According to r²SCAN, tetragonal ordered In0.5Al0.5Sb (I-42d) has a mean atomic volume of 32 Å³/atom.
According to r2SCAN+rVV10, GdAgGe (P-62m) has a mean atomic volume of 21 Å³/atom. When it is measured, the volume is 20.92 Å³/atom (diffraction).
According to r²SCAN, YPtSn (P63mc) has a mean atomic volume of 22 Å³/atom.
According to r²SCAN, NiHfS2 (P3m1) has a mean atomic volume of 17 Å³/atom.
At the r²SCAN level, trigonal MgBeSiC2 (P3m1) shows a mean atomic volume of 9 Å³/atom.
At the r²SCAN level, Sr2InSbO6 (P21/c) shows a mean atomic volume of 13 Å³/atom.
According to r²SCAN, monoclinic Ca3Cu4Si2 (C2) has a mean atomic volume of 18 Å³/atom.
At the r2SCANh level, orthorhombic Sr3GeH2 (Cmcm) shows a mean atomic volume of 25 Å³/atom.
According to HSE, hexagonal K2OsO4 (P-62m) has a mean atomic volume of 16 Å³/atom.
According to r2SCAN+U, RbMnReCl7 (P3m1) has a mean atomic volume of 27 Å³/atom.
According to r2SCAN+rVV10, rhombohedral Ba2OS (R-3m) has a mean atomic volume of 26 Å³/atom.
According to r2SCAN+D4, Si2N2H3Cl13 (P1) has a mean atomic volume of 25 Å³/atom.
At the GGA-PBE level, SnS2 (I-42d) (no spin) shows a mean atomic volume of 31 Å³/atom.
At the r²SCAN level, tetragonal ZrTi4CoSb2 (I4/mcm) shows a mean atomic volume of 18 Å³/atom.
At the r2SCAN+U level, orthorhombic CrAs3O6 (Aem2) shows a mean atomic volume of 14 Å³/atom.
According to r²SCAN, hexagonal HfAuIn (P63/mmc) has a mean atomic volume of 20 Å³/atom.